Computed values

FeB (space group I41/amd, no. 141) | r²SCAN | volume: 8.2 Å³ per atom [observed: FeB (Pnma): volume = 8.23 Å³/atom (300 K, diffraction)]
Fm-3m Ag(100) on Pm-3m ScAl3(100), fit 2 | r2SCAN+rVV10 | work of separation: 2.85 J/m² | shortest distance across: 2.71 Å | contact potential: -0.0759 eV
CaF2(111) deposited on SrTiO3(100), coincidence cell 3 | r2SCAN+rVV10 with HSE06 band edges | valence offset (film less substrate): -2.89 eV | conduction offset (film less substrate): 3.27 eV
Sc2Ti13Re4Os2B18 (space group Cmmm, no. 65) | PBEsol | volume: 10.5 Å³ per atom
CuZn2GaO4 (space group Pmn21, no. 31) | r²SCAN | computed band gap: 0.28 eV
film of Pt(100) on SiB3(100) | r2SCAN+rVV10 with HSE06 band edges (remark: this method failed a lab check: a barrier's change between two metals on one substrate) | electron barrier: 1.07 eV | hole barrier: 1.12 eV
TmAu(100)/ZnO(10-10) | r2SCAN+rVV10 | shortest distance across: 2.02 Å | interface dipole: -0.899 eV
trigonal SiO2(10-10)/BiAlO3(11-20) | r2SCAN+rVV10 | shortest distance across: 1.58 Å